Y<sub>2</sub>OTe<sub>2</sub> (space group No. 187) by GGA-PBE => theoretical density 5.341 g/cc, average nearest-neighbor distance 2.735 Å, a 4.005 Å, c-axis length 10.05 Å, average O-site bond length (3 nearest neighbors) 2.312 Å
Hg<sub>2</sub>Zn<sub>2</sub>Se<sub>3</sub>Te (space group No. 6), +2.4% uniaxial strain parallel to [100] by GGA-PBEsol => a 7.174 Å, cell length b 4.176 Å, c-axis length 7.220 Å, theoretical density 6.881 g/cc, average nearest-neighbor distance 2.553 Å, shortest center-to-vertex distance in the Te coordination polyhedron 2.639 Å
MnCoNi2 (space group Pmmm), -3.6% uniaxial strain along [100] by WC => N(E) within ~0.4 eV of E<sub>F</sub> 1.307 states/eV per atom, largest single-site spin moment (m<sub>max</sub>) 2.578 μ_B
GeSi5N8 (space group Pm), -2.4% biaxial strain in the (010) plane, other dimensions held by LDA (remark: doubtful) => E<sub>strained</sub> − E<sub>unstrained</sub> 23.83 meV/atom
Cs2SnBr3I3 (space group R3m) by PET-MAD-S 1.6 (machine-learned potential) => mean atomic volume 41.1 Å^3/atom
ordered Hf<sub>0.4</sub>Ti<sub>0.6</sub>O<sub>2</sub> (space group No. 166) by SevenNet-l3i5 (machine-learned potential) => mean atomic volume 10.0 Å^3/atom
MgMoO4 (space group Cmcm) by GGA-PBEsol => compression modulus 62 GPa
FeMnAg<sub>2</sub>F<sub>7</sub> (space group No. 74) by PBE+U => net magnetic moment μ 0.00 μB/atom
PbSnPBi (space group No. 160) by r²SCAN+rVV10 => N(E) within ~0.2 eV of E<sub>F</sub> 0.386 states/eV per atom
γ-AlTi (space group No. 123) by GGA-PBEsol => mean atomic volume 15.9 Å^3/atom
A15 Mo3Pt (space group Pm-3n), -2.4% uniaxial strain along [111] by MACE-MPA-0 (machine-learned potential) => mean atomic volume 15.7 Å^3/atom; vs measured: unstrained Mo3Pt (Pm-3n): volume = 15.50 Å³/atom (diffraction)
AlB2N3 (space group P3m1) by LDA (remark: doubtful) => N(E) within ~0.4 eV of E<sub>F</sub> 0.182 states/eV per atom
AlRu<sub>2</sub>Mo (space group No. 225), under an applied pressure of 3 GPa by PET-OMat-S (machine-learned potential) => mean atomic volume 14.1 Å^3/atom
ZnMg<sub>2</sub>O<sub>3</sub> (space group No. 164), -3.6% strain along [0001], no Poisson relaxation by RPBE+D4 (remark: without LO-TO splitting) => top zone-centre optical mode 633 cm^-1
TiAl<sub>2</sub>SrO<sub>6</sub> (space group No. 123) by GGA-PBE => lowest zone-centre optic mode frequency (negative when imaginary) -389.1 cm^-1
WSSe, freestanding sheet by GGA-PBE (remark: doubtful) => E<sub>vac</sub> − E<sub>VBM</sub> 5.77 eV